Computed values

crystal & space group & system & method & remark & formation energy [eV per atom] & lab value \\
\hline
ZrSn$_3$S$_8$ & P2/m & two-dimensional (2D) nanosheet, thickness 1 layer & r2SCAN+D3(BJ) & - & -0.80 & - \\
Ga$_2$Al$_2$SiO$_8$ & Cm & - & DFT-PBE & - & -2.45 & - \\
ordered Ga$_{0.5}$Al$_{0.5}$P & Pmc2$_1$ & - & DFT-r2SCAN & - & -0.63 & - \\
Ge3SiC & Cm & - & DFT (LDA) & - & 0.32 & - \\
ordered Mg$_{0.5}$Zn$_{0.5}$H$_2$O$_2$ & P2/m & - & r2SCAN+D3(BJ) & doubtful: it includes the strain energy of another functional's geometry & -1.61 & - \\
HfNi$_3$ & R$\bar{3}$m & - & r2SCAN+rVV10 & - & -0.51 & HfNi3 (P63/mmc): formation enthalpy = -200 kJ/mol \\
VWSi$_4$ & C2/m & - & DFT-PBEsol & - & -0.50 & - \\
ordered CdAl$_2$Se$_{3.5}$S$_{0.5}$ & R3m & - & DFT (LDA) & - & -0.82 & - \\